Calculated properties

Calculations on Bi_Ti in HfTi₂CN₂ (space group P3̄m1, trigonal) (1 in 8) with r2SCAN yield a lattice constant a of 3.170 Å, a lattice constant c of 7.692 Å, a ⟨d⟩ from the doped site to its 6 NNs of 2.379 Å and a change in average atomic volume of 5.997 %.
With LDA, we obtain for an AlIn₂Sc₂N₅(010) slab (space group Imm2, orthorhombic) (9.2 Å film) an IP of 4.5 eV.
With PBEsol, we obtain for PtCuAl4 (space group R-3m) a cell volume per atom of 16 A^3/atom.
With PBE, we obtain for a TiZrN₂(112̄0) slab (space group P6̄m2, hexagonal) (9.2 Å film) an electron work function of 3.6 eV.
With revPBE+D3(BJ), we obtain for Zn_In in SnIn (space group Pm3̄m, cubic) (1 in 16) (remark: doubtful: it includes the strain energy of another functional's geometry) a substitution energy of 0.4 eV.
With vdW-DF, we obtain for Zr₄HfN₅ (space group Immm, orthorhombic) an average DOS within approximately ±0.2 eV of the Fermi level of 0.299 states/eV per atom.
Calculations on an Al₄Ni₃(001) slab (space group C2/m, monoclinic) (4.5 Å film) with vdW-DF2 (remark: doubtful) yield an average DOS within approximately ±0.2 eV of the Fermi level of 0.569 states/eV per atom.
Calculations on a neutral Al-on-Ga antisite in GaAl2NAs2 (space group Imm2) (30-atom cell) with SCAN yield an average DOS within approximately ±0.4 eV of the Fermi level of 0.026 states/eV per atom.
With r2SCAN, we obtain for a rock-salt hafnium mononitride(001) slab (space group Fm3̄m, cubic) (4.5 Å film) an average DOS within approximately ±0.2 eV of the Fermi level of 0.453 states/eV per atom.
Calculations on Cd₄Te₃Se (space group P4̄3m, cubic) with PBE+D3(BJ) yield a highest phonon frequency at q = 0 for the cell used in the calculation of 168.0 cm^-1 and an energy of mixing ΔE_mix (reference states: CdTe and CdSe, both in space group F4̄3m) of 9.379 meV atom⁻¹.
With PBE+D3(BJ), we obtain for a sheet of silver nitrite (space group Imm2, orthorhombic) (2 layers) a calculated band gap Eg of 1.1 eV.
With SevenNet-0+D3(BJ) (machine-learned potential), we obtain for Ge₃Si₃P₄As₂ (space group Cm, monoclinic) a G_VRH of 15.27 GPa, an isotropic Young's modulus in the Voigt–Reuss–Hill (VRH) scheme of 41.19 GPa and a νH of 0.349.
Calculations on a GaInAsSb(112̄0) slab (space group R3m, rhombohedral) (8.8 Å film) with PBEsol+D3(BJ) yield a calculated band gap Eg of 0.8 eV.
Calculations on the (311) surface of Au (space group Fm-3m) (8.6 Å film) with PBEsol yield a surface energy of 1.2 J/m². Experimentally, Au (Fm-3m) has a mean surface energy of 1.41 J/m² (near melting point).
With r2SCAN, we obtain for neutral Si_Ir in PtIrHf₂Si₂ (space group Pmc2₁, orthorhombic) (24-atom cell) a maximum host-atom displacement of 0.177 Å.
With PBE, we obtain for neutral V_C in PbGeC₂ (space group P4̄m2, tetragonal) (32-atom cell, from the pure elements) (remark: doubtful: it includes the strain energy of another functional's geometry) a ΔEf of -0.3 eV.
Calculations on an elemental silver(0001) slab (space group R3̄m, rhombohedral) (7.0 Å film) with SCC-DFTB (tight binding) yield a calculated band gap Eg of 0.0 eV. When bulk Ag (Fm-3m) is measured, the band gap is 0 eV (a metal, no gap).
With r²SCAN+rVV10, we obtain for neutral V_S in PdSeS (space group Pca2₁, orthorhombic) (24-atom cell) an average outward displacement of the defect's nearest neighbors of -0.153 Å and a maximum host-atom displacement of 0.480 Å.
Calculations on AlScN₂ (space group P4/mmm, tetragonal) with PBE yield a highest phonon frequency at q = 0 for the cell used in the calculation of 615.9 cm^-1 and an energy of mixing ΔE_mix (reference states: ScN and AlN, both in space group Fm3̄m) of 193.6 meV atom⁻¹.
Calculations on an alpha-iron(111) slab (5.6 Å film) with optB88-vdW yield an electron work function of 3.8 eV. In experiments on the (111) surface of Fe (Im-3m), the work function is 4.81 eV ((111) face).
Calculations on a wurtzite magnesia(112̄0) slab (16.5 Å film) with r2SCAN yield a calculated minimum vertical band gap of 3.858 eV. In the lab, bulk MgO (Fm-3m) shows a band gap of 7.8 eV.
Calculations on a PbYPSe(110) slab (space group P4/mmm, tetragonal) (11.8 Å film) with PBE yield a mean nearest-neighbour distance of 2.843 Å, a film thickness (nucleus to nucleus) of 9.291 Å and a closest atom–atom distance of 2.693 Å.
With PET-OMat-S+D3(BJ) (machine-learned potential), we obtain for Zn₂PBr (space group R3m, rhombohedral) a lowest zone-center optical phonon frequency (negative if imaginary) of 46.07 cm^-1.
Calculations on Li3Ag (space group Fm-3m) with PBEsol yield a lattice constant a of 6.398 Å. In the lab, it shows a = 6.515 Å (X-ray powder diffraction).